Calculated properties

crystal; space group; system; theory; remark; result; lab value
Cs3InSb2; C2/m; temperature: 300; Boltzmann equation in r²SCAN; -; "mean lattice thermal conductivity in r2SCAN at 300 K 0.21 W/(m K); lattice thermal conductivity in its worst direction at 300 K by the Boltzmann equation in r2SCAN 0.14 W/(m K); ratio of the best direction's lattice thermal conductivity to the worst's at 300 K by the Boltzmann equation in r2SCAN 1.71; mean width of the phonons, as a share of their frequency, at 300 K by the Boltzmann equation in r2SCAN 7.60 %; share of the lattice thermal conductivity that is tunnelling between modes at 300 K by the Boltzmann equation in r2SCAN 38.00 %"; -
Ag3Cu3V2Te8; R3m; -; DFT (r2SCAN); -; "density 5.88 g/cm³; energy above competing phases 36 meV/atom; cohesive energy 3.23 eV/atom"; -
AgMgAuSiTe4; I-4; -; r²SCAN+rVV10; -; volume 30.4 Å³ per atom; -
As8Ba3Ce3KPa; R-3m, rhombohedral; -; DFT (r2SCAN); -; net moment 0.00 μB per atom; -
B3KSe5; Pna21, orthorhombic; -; DFT (r2SCAN); -; bulk modulus 25 GPa; -
B5CN4; I-4, tetragonal; -; DFT (r2SCAN); -; net moment 0.00 μB per atom; -
Al7Si16Sr4; P-43n, cubic; -; DFT (r2SCAN); -; net moment 0.00 μB per atom; -
B-type Dy2O3; -; -; hybrid DFT (HSE06); 4f levels left out; calculated band gap 5.58 eV; Dy2O3 (Ia-3): band gap 5.0 eV
LaNb4O8SbSr2; P21/m, monoclinic; -; DFT (r2SCAN); -; "shear modulus 53 GPa; Young's modulus 140 GPa"; -
K3C4S; R-3m; -; r²SCAN+rVV10, from the Fermi surface; -; mean plasma frequency 2.35 eV; -
LiMoO2; P-1; -; Boltzmann equation in r²SCAN; -; "share of the lattice thermal conductivity that is tunnelling between modes at 300 K by the Boltzmann equation in r2SCAN 3.46 %; ratio of the best direction's lattice thermal conductivity to the worst's at 300 K by the Boltzmann equation in r2SCAN 3.10; lattice thermal conductivity in its worst direction at 300 K by the Boltzmann equation in r2SCAN 5.48 W/(m K); mean width of the phonons, as a share of their frequency, at 300 K by the Boltzmann equation in r2SCAN 1.51 %; mean lattice thermal conductivity at 300 K by the Boltzmann equation in r2SCAN 12.55 W/(m K)"; -
BiHfRh; F-43m, cubic; -; r²SCAN+rVV10; -; volume 21.4 Å³ per atom; -
K2N4O3; P-421m, tetragonal; -; r²SCAN+rVV10; -; energy of formation -0.72 eV per atom; -
O5P2 (1 0 -1) surface; C2/c, monoclinic; -; DFT (r2SCAN); -; ionization potential 8.61 eV; -
C14PSi13; R3, rhombohedral; -; DFT (r2SCAN); -; "shear modulus 189 GPa; Young's modulus 445 GPa"; -
B3Be2LaO8; Cc, monoclinic; -; r²SCAN+rVV10; -; volume 8.1 Å³ per atom; -
HgTl3; Pm-3m; (111) surface; DFT (r2SCAN); -; surface energy 0.31 J/m²; -
AlCu2Zn; P-3m1, trigonal; -; DFT-PBEsol; -; energy of formation -0.14 eV per atom; -
Al5AuS8; F-43m, cubic; -; r²SCANh; -; "calculated least direct gap 2.32 eV; density 3.81 g/cm³; energy above competing phases 51 meV/atom"; -
Ge2InSbTe6; R3, rhombohedral; -; r²SCAN+rVV10; -; net moment 0.00 μB per atom; -
HgGe4Te5; P3m1; -; r²SCAN+rVV10; -; energy of formation -0.04 eV per atom; -
AsGa2Ge2; I41/amd, tetragonal; -; DFT (r2SCAN); -; "root-mean-square Fermi velocity 5.21 10⁵ m/s; plasma frequency along a 3.96 eV; plasma frequency along b 3.96 eV; plasma frequency along c 2.12 eV"; -
LaNbO4; P2/c; -; DFT (r2SCAN); -; "mean linear thermal expansion at 300 K in the full quasi-harmonic approximation by r2SCAN 8.2 10⁻⁶/K; share of the positive part of the expansion at 300 K that modes with a negative Grüneisen parameter cancel, by r2SCAN 0.00 %; lowest thermal expansion in any direction at 300 K by r2SCAN -1.8 10⁻⁶/K; highest thermal expansion in any direction at 300 K by r2SCAN 15.2 10⁻⁶/K; thermal expansion along the least expanding axis at 300 K by r2SCAN -1.8 10⁻⁶/K"; LaNbO4 (C2/c): linear thermal expansion coefficient 16 10⁻⁶/K (polycrystal, 100% dense, 323 to 773 K, dilatometry)
Li3NiIr5Zn; Cm; (001) surface, no spin; DFT-PBEsol; -; surface energy 1.97 J/m²; -
LaPtRh3SbTe3Y3 (1 0 0) surface; Amm2, orthorhombic; -; r²SCAN+rVV10; -; surface energy 1.29 J/m²; -
ScTi2O4N; Cmcm; -; DFT (r2SCAN); -; calculated band gap 2.66 eV; -
MoO3; Ama2, orthorhombic; carriers: holes; full matrix elements in PBEsol, on HSE06's bands; -; hole mobility from full matrix elements 8 cm²/(V s); -
Ga8PdSc2; P4/mmm, tetragonal; start: r²SCAN; G0W0@r²SCAN; -; "lifetime of electrons at 2 eV by G0W0 12.0 fs; inelastic mean free path of electrons at 2 eV by G0W0 4.1 nm; lifetime of holes at 2 eV by G0W0 11.2 fs; inelastic mean free path of holes at 2 eV by G0W0 7.5 nm; inelastic mean free path of electrons at 5 eV by G0W0 1.0 nm"; -
Ca2O4Si; P21/c, monoclinic; temperature: 300, mass of: Ca, mass: 173.0; Boltzmann equation in PET-MAD, on a structure that the potential relaxed and DFT didn't, with Ca's mass set to 173; -; "share of the lattice thermal conductivity that is tunnelling between modes at 300 K by the Boltzmann equation in a learned potential, with one element's mass changed 18.45 %; share of the heat-carrying phonons' scattering that is by four-phonon collisions at 300 K by the Boltzmann equation in a learned potential, with one element's mass changed 7.8 %; free path beyond which half of the heat is carried at 300 K by the Boltzmann equation in a learned potential, with one element's mass changed 16.7 nm; lattice thermal conductivity along a at 300 K by the Boltzmann equation in a learned potential, with one element's mass changed 1.90 W/(m K); lattice thermal conductivity along b at 300 K by the Boltzmann equation in a learned potential, with one element's mass changed 2.13 W/(m K); lattice thermal conductivity along c at 300 K by the Boltzmann equation in a learned potential, with one element's mass changed 1.77 W/(m K)"; -
Bi8SeSn; Imm2, orthorhombic; -; r²SCAN+rVV10; -; "ratio of the second-greatest to the greatest of the three principal plasma energies 0.42; share of sunlight that a flat surface absorbs 26 %; transmittance of daylight through a film 10 nm thick 12 %; plasmonic quality −ε1/ε2 at 633 nm 0.56; reflectance at 633 nm 77 %; contrast of the reflectance between polarisations at 633 nm 12 points"; -
Mn9Nd7O28; Pm, monoclinic; -; r²SCAN+U; -; energy of formation -2.66 eV per atom; -
Al2GeS; I-42d; -; phonons at Γ and the response to a field (r²SCAN); -; "static permittivity, as AMSET was given it 12.2; polar phonon's effective energy 47 meV"; -